## WMo3S12, sheet
HSE results
calculated energy band gap: 0.00 eV

## trigonal Pt3Se4Te2 (P3m1)
rVV10 results
lattice constant a: 3.937 Å
unit-cell edge length c: 15.57 Å
theoretical density: 9.190 g/cm^3
nearest-neighbor distance averaged over all atoms: 2.632 Å

## cubic cobalt(II,III) oxide
WC results
largest local spin magnetic moment μ_spin: 2.224 Bohr magnetons
observed: ordered moment = 3.26 μB (spinel, powder, for Co, 4.2 K, neutron diffraction)

## hexagonal ordered GaTe0.5Se0.5 (P-6m2)
PBE+D3(BJ) results
formation energy from the elements: -0.41 eV per atom

## hexagonal NaBeSb (P63/mmc), biaxially strained by -2.4% in the (0001) plane
r²SCAN results
lowest q = 0 optical phonon frequency ν_opt (minus sign if imaginary): 50.54 cm^-1

## CuBiTeSe (Pmc21), +3% biaxial strain in the (100) plane, other dimensions held
GGA-PBE results
strain energy: 7.690 meV/atom
half-trace of the in-plane stress tensor (compression negative): 1.431 GPa

## tetragonal Zr4H5 (P-42m)
GGA-PBEsol results
electronic density of states near the Fermi level (within about 0.2 eV): 0.483 states/eV per atom

## hexagonal Mg5In (P-62m), uniaxial strain ε = -0.75% along [0001]
GGA-PBE results
lattice constant a: 5.570 Å
unit-cell edge length c: 5.114 Å
theoretical density: 2.856 g/cm^3
nearest-neighbor distance averaged over all atoms: 3.160 Å
d_min(In–first shell): 3.161 Å
longest In bond length in the first coordination shell: 3.216 Å

## orthorhombic Ag3As (silver arsenide) (Pmm2), biaxially strained by +1% in the (001) plane
GGA-PBEsol results
electronic density of states near the Fermi level (within about 0.2 eV): 0.292 states/eV per atom
Fermi velocity averaged over the Fermi surface: 7.793 10⁵ m/s
strain energy: 1.237 meV/atom
half-trace of the in-plane stress tensor (compression negative): 1.157 GPa

## tetragonal ordered Hf0.5Zr0.5C (P4/mmm)
DFT-LDA results
calculated energy band gap: 0.00 eV

## SnSe (tin selenide), free-standing 2D crystal, biaxial strain ε_∥ = +1.2%
DFT-LDA results
E_vac − E_VBM: 4.59 eV

## normal spinel magnesium gallate
GGA-PBEsol results
ε(0): 10.1
observed: static permittivity = 11.7 (spinel)

## monoclinic Li4TiCr3O8 (C2/m)
PBE+U results
lattice constant a: 10.18 Å
unit cell dimension b: 5.958 Å
unit-cell edge length c: 5.945 Å
conventional unit cell angle β: 124.9 deg

## orthorhombic PdAu7 (Cmmm)
EAM (force field) results
B_0: 171 GPa

## monoclinic Sc2InAlN4 (P2/m)
GGA-PBE results
remark: doubtful
direction-averaged hole mass m_h (harmonic mean): 0.462 m₀

## tetragonal Pb2ZrTiO6 (PZT 50/50) (P4mm), uniaxial strain ε = -3% along [001]
GGA-PBE results
remark: without LO-TO splitting
highest Γ-point phonon frequency: 734 cm^-1